Calculated properties

Within PET-OMat-S+D3(BJ) (machine-learned potential), hexagonal NaCl (sodium chloride) [#194] (P-62m starting geometry) is found to have a cell volume per atom of 22.2 Å³ per atom. In the lab, NaCl (Fm-3m) shows a volume of 22.43 Å³/atom (298 K, diffraction).
Within DFT (LDA), monoclinic In4N2PSb [#8] (+2% (001) biaxial strain) is found to have a cell volume per atom of 22.0 Å³ per atom.
Within MACE-MPA-0 (machine-learned potential), beta-stannous fluoride (remark: doubtful: it relaxed to a cell whose proportions differ from the given one's by over 8%) is found to have a cell volume per atom of 20.4 Å³ per atom. When it is measured, the volume is 18.11 Å³/atom (diffraction).
hcp Ir [P63/mmc] was studied in DFT-r2SCAN, where its cell volume per atom equals 14.4 Å³ per atom. As measured, Ir (Fm-3m) has a volume of 14.15 Å³/atom (diffraction).
hexagonal ordered W0.25Mo0.75N [#187] (-3% strain applied along the [0001] axis) was studied in DFT-PBEsol, where its cell volume per atom equals 9.7 Å³ per atom.
Within DFT-PBEsol, trigonal Ti2Co2NiSi4 [#156] (-1.5% (11-20) biaxial strain) is found to have a cell volume per atom of 13.5 Å³ per atom.
tetragonal HfO2 (hafnium oxide) [#87] was studied in WC, where its cell volume per atom equals 13.9 Å³ per atom. As measured, HfO2 (P21/c) has a volume of 11.53 Å³/atom (diffraction).
Within DFT-PBE, Nb4CN3 [C2/m] (C2/m order) is found to have a cell volume per atom of 10.8 Å³ per atom.
Within MACE-MPA-0+D3(BJ) (machine-learned potential), W3MoSe8 [Imm2] (-0.8% biaxial strain in the (010) plane) is found to have a cell volume per atom of 20.4 Å³ per atom.
Within DFT-PBE, monoclinic ScInSi2O7 [#5] is found to have a cell volume per atom of 12.1 Å³ per atom.
Within DFT-PBEsol, TaAs2 [C2/m] (+0.8% biaxial strain in the (010) plane) is found to have a cell volume per atom of 17.9 Å³ per atom.
Within rev-vdW-DF2, monoclinic ScBN2 [#8] (at p = 12 GPa) is found to have a cell volume per atom of 9.1 Å³ per atom.
Within DFT-PBEsol, alpha-MoSi2 [I4/mmm] (+0.8% uniaxial strain along [110]) is found to have a cell volume per atom of 13.4 Å³ per atom. In experiments on unstrained MoSi2 (I4/mmm), the volume is 13.42 Å³/atom (diffraction).
monoclinic GaAlO3 [#8] (-2% strain applied along the [001] axis) was studied in PET-MAD-S 1.6 (machine-learned potential), where its cell volume per atom equals 9.9 Å³ per atom.
orthorhombic ordered Sn0.75Si0.25Se2 [#71] was studied in DFT-PBE, where its cell volume per atom equals 27.2 Å³ per atom.
monoclinic PtCo [#12] was studied in MACE-MPA-0 (machine-learned potential), where its cell volume per atom equals 13.5 Å³ per atom. As measured, PtCo (P4/mmm) has a volume of 13.34 Å³/atom (diffraction).
Within DFT-PBE, TiVC2 [R-3m] (-1% biaxial strain in the (11-20) plane) is found to have a cell volume per atom of 9.4 Å³ per atom.
tetragonal PtPdSi [#129] was studied in PET-OMat-S (machine-learned potential), where its cell volume per atom equals 15.7 Å³ per atom.
Within DFT (LDA), trigonal MoFeP2 [#164] is found to have a cell volume per atom of 12.6 Å³ per atom.
Within DFT-PBE, tetragonal ordered ZnS0.5Se0.5 [#115] is found to have a cell volume per atom of 21.8 Å³ per atom.
Within DFT-PBEsol, TaWO5 [Amm2] is found to have a cell volume per atom of 13.5 Å³ per atom.
Within PET-OMAD-S (machine-learned potential), clausthalite (lead selenide) is found to have a cell volume per atom of 28.4 Å³ per atom. Experiment gives it a volume of 28.67 Å³/atom (298 K, diffraction).
Within DFT-PBE, trigonal PdNiGe [#156] (+1.6% (0001) biaxial strain) is found to have a cell volume per atom of 14.2 Å³ per atom.
Ruddlesden–Popper Sr3Ti2O7 [#139] was studied in MACE-MPA-0+D3(BJ) (machine-learned potential), where its cell volume per atom equals 13.0 Å³ per atom. Experimentally, Sr3Ti2O7 (I4/mmm) has a volume of 12.92 Å³/atom (diffraction).